[r2SCAN+SOC] Ta2PtPd (Amm2): energy of formation = -0.39 eV/atom
[rev-vdW-DF2] Pd2CaSrSi2 (P4mm): energy of formation = -0.66 eV/atom
[DFT (LDA)] TaGaSrSe5 (C2/c) (remark: doubtful: it includes the strain energy of another functional's geometry): energy of formation = -0.92 eV/atom
[DFT-PBEsol] FeMgO4 (Pnc2): energy of formation = -1.42 eV/atom
[PET-OMat-S (machine-learned potential)] MgYAlGe2 (P3m1): energy of formation = -0.48 eV/atom
[DFT-HSE06] AuCa2N (R3m) (remark: doubtful: it includes the strain energy of another functional's geometry): energy of formation = -0.73 eV/atom
[DFT-PBEsol] AlZn (I41/amd): energy of formation = 0.03 eV/atom
[BLYP] Fe2O3 (R-3c) (remark: doubtful: it includes the strain energy of another functional's geometry): energy of formation = -1.24 eV/atom; vs lab value: formation enthalpy = -824.2 kJ/mol, or -1.708 eV/atom (haematite, 298.15 K)
[RPA@r2SCAN] Nb2VN3 (Cm): energy of formation = -1.17 eV/atom
[SevenNet-0 (machine-learned potential)] AlB2P3 (P3m1): energy of formation = -0.26 eV/atom
[RPA@r2SCAN] SnInO2 (R-3m): energy of formation = -1.42 eV/atom
[DFT-HSE06] Bi2Ni2LaMg (P-3m1): energy of formation = -0.52 eV/atom
[DFT (LDA)] Ir2RuW (P4/mmm): energy of formation = -0.28 eV/atom
[vdW-DF-cx] Ca6Si2O (Fm-3m) (remark: doubtful: it includes the strain energy of another functional's geometry): energy of formation = -1.06 eV/atom
[DFT (LDA)] HgCdTe2 (Pmc21): energy of formation = -0.24 eV/atom
[DFT-HSE06] beta-Si3N4 (P63/m): energy of formation = -1.19 eV/atom; vs lab value: formation enthalpy = -828 kJ/mol (powder, 298.15 K, fluorine combustion calorimetry)